First-principles data

monoclinic TaVO5 (space group Cm, No. 8), uniaxial ε_[100] = +4.5%, ε⊥ = 0
functional: DFT (PBEsol)
mean distance to the nearest neighbour: 1.811 Å
shortest distance from Ta to its first shell of neighbours: 1.899 Å
longest distance from Ta to its first shell of neighbours: 2.159 Å

cubic Na2PtCl6 (space group Fm-3m, No. 225)
functional: DFT (PBEsol)
volume: 23.7 Å³/atom

monoclinic Te (space group C2/m, No. 12)
functional: PW91
volume: 33.0 Å³/atom
lab value: Te (P3121): volume 33.99 Å³/atom (diffraction)

hcp Ni, +3% (0001) biaxial strain
functional: PET-OMat-S (machine-learned potential)
energy relative to the unstrained cell: 21.02 meV/atom
mean in-plane stress, positive in tension: 9.630 GPa

PbSiP2 (space group P3m1), +0.8% biaxial strain in the (0001) plane
functional: PBE+D3(BJ)
strain normal to the (0001) plane: -0.292 %

monoclinic ordered InP0.375As0.625 (space group P2, No. 3)
functional: GFN1-xTB (tight binding)
bulk modulus: 58 GPa

rhombohedral Mg2TiSiO6 (space group R3, No. 146)
functional: rigid-ion Morse (force field)
elastic constant C44: 56.37 GPa
Poisson's ratio (Hill average): 0.306
longitudinal speed of sound in a polycrystal: 8.742 km/s
transverse speed of sound in a polycrystal: 4.624 km/s
elastic Debye temperature: 716.6 K

Heusler AuCuZn2 (space group Fm-3m, No. 225), -2% uniaxial strain parallel to [111]
functional: PBEsol+D3(BJ)
computed band gap: 0.00 eV

orthorhombic Sn2ZrTiO6 (space group Pmm2, No. 25), +3% uniaxial strain parallel to [010]
functional: DFT (r2SCAN)
remark: doubtful
mean electron mass: 1.51 m_e

tetragonal Ag2InGaS4 (space group I-4, No. 82), +1.8% [001]/[100] shear strain
functional: DFT (PBE)
mean distance to the nearest neighbour: 2.402 Å
shortest distance from Ga to its first shell of neighbours: 2.315 Å
longest distance from Ga to its first shell of neighbours: 2.321 Å

monoclinic LaZr3Si4 (space group Pm, No. 6)
functional: DFT (PBE)
density of states within about 0.2 eV of the Fermi level: 0.460 states/eV per atom

Al3In (space group I4/mmm)
functional: DFT (LDA)
density of states within about 0.2 eV of the Fermi level: 0.440 states/eV per atom
mean Fermi velocity: 14.28 10⁵ m/s

tetragonal Zr2Ni (space group I4/mcm, No. 140), +2.4% (001) biaxial strain
functional: PET-OMat-S (machine-learned potential)
energy relative to the unstrained cell: 11.75 meV/atom
mean in-plane stress, positive in tension: 4.181 GPa

trigonal Hf3Nb3C4 (space group P3m1, No. 156), 4 GPa
functional: vdW-DF-cx
density of states within about 0.2 eV of the Fermi level: 0.589 states/eV per atom

trigonal Mg4S2SeTe (space group P3m1, No. 156)
functional: PET-OMat-S (machine-learned potential)
volume: 26.6 Å³/atom

α-quartz SiO2 (space group P3221, No. 154), -1.6% (0001) biaxial strain
functional: non-SCC DFTB (tight binding)
volume: 11.9 Å³/atom
lab value: unstrained SiO2 (P3121): volume 12.56 Å³/atom (diffraction)